crystal, space group, case, functional, remark, result, experimental value
Hf-Ta-Fe compound HfTaFe4, F-43m, -, r²SCAN, -, density 11.59 g/cm³; energy above competing phases 12 meV/atom; cohesive energy 5.65 eV/atom; states at Fermi level 0.57 per eV per atom, -
LiMgCo3Sn3, P-3m1, "double counting: fixed, bands: r2scan, kelvin: 600", "r2SCAN+DMFT at 600 K with a fixed double counting, paramagnetic", -, paramagnet's gap by DMFT 0.0 eV; paramagnet's largest lasting local moment along one axis by DMFT 0.45 μB; largest instantaneous local moment along one axis by DMFT 1.44 μB, -
iron nitride (Fe5N), P2/m, -, r²SCAN, -, net moment 2.26 μB per atom, -
WPN3, P-6m2, -, r2SCAN+rVV10, -, net moment 0.00 μB per atom, -
copper telluride (CuTe), P-3m1, no spin, r2SCAN+rVV10, -, energy of formation -0.06 eV per atom, "CuTe (Pmmn): formation enthalpy = -23.5 kJ/mol (give or take 0.016, at 298 K, from the electromotive force of cells)"
AuCAs, P-1, -, r2SCAN+rVV10, -, density 9.68 g/cm³; energy above competing phases 90 meV/atom; cohesive energy 4.78 eV/atom; states at Fermi level 0.18 per eV per atom, -
niobium vanadium oxide (NbV2O6), Pc, -, r2SCAN+U, -, largest atomic moment 1.41 μB; magnetisation 0.36 T; lead of parallel spins over the best other order 4.8 meV per magnetic atom, -
Rb3Na2SiP3, Cmce, -, LAK, -, energy of formation -0.54 eV per atom, -
LiFeP2O7, P-1, -, r²SCAN, -, volume 11.4 Å³ per atom, LiFeP2O7 (P21): volume = 11.51 Å³/atom (diffraction)
Pd-Bi compound Pd5Bi, C2/m, -, r²SCAN, -, volume 16.4 Å³ per atom, -
inverse Heusler Fe2CoGe, -, -, r²SCAN, -, bulk modulus 180 GPa, -
silver arsenide (Ag3As2), P3, -, r2SCAN+rVV10, -, net moment 0.00 μB per atom, -
TlYbZnCl7, P-1, -, r²SCAN, -, theoretical band gap 0.27 eV, -
Mg5SiP2, C2/m, -, r2SCAN+rVV10, -, volume 21.5 Å³ per atom, -
CoAlB, Pmmm, -, r²SCAN, -, energy of formation -0.23 eV per atom, -
V-Zn-Sn compound V6ZnSn, P4/mmm, -, r²SCAN, -, density 6.89 g/cm³; energy above competing phases -6 meV/atom; cohesive energy 4.20 eV/atom; states at Fermi level 0.47 per eV per atom, -
IrMo3Te5, P-1, -, r2SCAN+rVV10, the magnetic order is undecided, net moment 0.03 μB per atom, -
SiCO4, C2, -, r2SCAN+rVV10, -, density 2.08 g/cm³; energy above competing phases 29 meV/atom; cohesive energy 6.18 eV/atom, -
potassium technetium oxide (KTc4O8), C2/m, -, r²SCAN, -, energy of formation -1.67 eV per atom, -
K5NaHg3PbSn2, Amm2, -, r2SCAN+rVV10, -, net moment 0.00 μB per atom, -
thallium copper fluoride (Tl2CuF6), I-4m2, -, HSE06, -, theoretical band gap 3.76 eV, -
thorium germanide (ThGe), Fm-3m, -, HSE06, -, bulk modulus in HSE06 93 GPa; shear modulus in HSE06 50 GPa; Young's modulus in HSE06 127 GPa, -
Tm4LuOsTe4, P-1, -, r2SCAN+rVV10, -, density 9.32 g/cm³; energy above competing phases -33 meV/atom, -
Rb4SiCl3, I-43m, -, r²SCAN, -, net moment 0.00 μB per atom, -